Formula  Space group  Case  experiment  Functional  Cell volume per atom [A^3/atom]
rhombohedral TaCo3  R-3m  biaxial ε∥ = +2.4%, (0001) plane  unstrained TaCo3 (R-3m): volume = 12.21 Å³/atom (diffraction)  EAM (force field)  12.6